ditantalum silicide (I4/mcm, No. 140), -0.8% uniaxial strain parallel to [100] by HISS → volume 15.8 Å³/atom
AlNi2Mg (P4/mmm, No. 123) by PBEsol (remark: without LO-TO splitting) → highest zone-center phonon 326 cm-1
TiWNb2O8 (Cmmm, No. 65) by PBEsol → volume 11.2 Å³/atom
ordered Rb0.5Na2.5As (Immm, No. 71) by PET-OMat-S (machine-learned potential) → bulk modulus 14 GPa
ZnBe2Mg2Te5 (R3m, No. 160), at 2 GPa by MS2 → density of states within about 0.2 eV of the Fermi level 0.238 states/eV per atom
MgBaS2 (Pmmn, No. 59) by MACE-MPA-0 (machine-learned potential) → formation energy -1.75 eV/atom
Cl (Cmce), at 6 GPa by PET-OMat-S+D3(BJ) (machine-learned potential) → volume 20.1 Å³/atom [experiment: Cl (Cmce) at ambient pressure: volume = 28.35 Å³/atom (100 K, diffraction)]
NiCu6Al7 (P2/m) by vdW-DF → theoretical band gap 0.00 eV
Pd2RhIr5Zr8 (Cm, No. 8) by HISS → density of states within about 0.4 eV of the Fermi level 0.532 states/eV per atom
Cu7Rh (P2/m, No. 10) by BEEF-vdW (remark: doubtful: it includes the strain energy of another functional's geometry) → formation energy 0.05 eV/atom
Ba2MnO3 (P-3m1), at 4 GPa by HSE06 → lattice constant c 8.852 Å, density 6.337 g/cm³, mean distance to the nearest neighbour 2.503 Å, shortest distance from O to its first shell of neighbours 2.358 Å, longest distance from O to its first shell of neighbours 2.662 Å, change in volume -3.952 %
CuNaPS4 (I-4, No. 82) by WC (remark: doubtful: the run may have ended in a false, metastable or unconverged electronic or spin state) → theoretical band gap 0.00 eV
AuCs5AsP (R-3m, No. 166), R-3m site ordering, fraction of unlike pairs = 100% by HSE06 → density 5.055 g/cm³, mean distance to the nearest neighbour 3.235 Å, lattice constant a 6.232 Å, lattice constant c 56.68 Å
LiCoLa2C (P4/mmm, No. 123) by PBEsol (remark: without LO-TO splitting) → highest zone-center phonon 730 cm-1
Ir2Si (P-62m) by HSE06 → theoretical band gap 0.00 eV
YGaN2 (R-3m) by HSE06 → volume 11.8 Å³/atom
α-KrF2 (I4/mmm) by rVV10 → electron effective mass 0.97 m_e
ordered Mg0.5Hg0.5PbAs2 (I-4, No. 82), (001) in-plane biaxial strain of +0.5% by r2SCAN → volume 29.8 Å³/atom
L10 platinum manganese by r2SCAN → volume 14.8 Å³/atom [experiment: volume = 14.66 Å³/atom (diffraction)]
RbCuSe (P63/mmc) by LDA → volume 24.2 Å³/atom
Zn5PbSe2Te4 (P3m1, No. 156), fixed HgZn5Se2Te4 cell by HSE06 → mean distance to the nearest neighbour 2.575 Å, mean distance from the Pb site to its 4 nearest neighbours 3.041 Å
Ag5ZrMg4 (P4/mmm, No. 123) by PBEsol → volume 17.9 Å³/atom
Zr3Si5C8 (P3m1) by HSE06 → theoretical smallest direct gap 0.761 eV
IrFe4Ti5 (P4/mmm, No. 123) by SevenNet-0 (machine-learned potential) → lowest optical phonon at the zone centre (negative if imaginary) 34.57 cm⁻¹
ordered Zr1.5Ti0.5CGa (P3m1, No. 156) by r2SCAN → theoretical band gap 0.00 eV
Mo2Ni (I4/mcm), +0.8% biaxial strain in the (001) plane by PBEsol → density of states within about 0.2 eV of the Fermi level 1.052 states/eV per atom, energy relative to the unstrained cell 2.183 meV/atom, mean in-plane stress, positive in tension 3.332 GPa
Sc6LuGaO (F-43m) by PBEsol → volume 20.1 Å³/atom
Ag3Ba2Se2P2 (I4/mmm, No. 139) by PET-MAD-S 1.6 (machine-learned potential) → elastic constant C11 105.3 GPa, elastic constant C12 23.68 GPa, elastic constant C13 26.08 GPa, elastic constant C33 46.78 GPa, elastic constant C44 19.49 GPa
SnMg2Te4 (I-42m, No. 121) by WC → volume 34.7 Å³/atom
ordered Sn0.5Ge0.2Si0.3 (R3m, No. 160) by LDA → volume 27.3 Å³/atom
PbHSeBr (P6_3mc, No. 186) by PBEsol → volume 27.0 Å³/atom
ordered Zn0.5Cd0.5S0.75Se0.25 (Pmm2, No. 25) by HSE06+BSE → median energy of the optical transitions 5.316 eV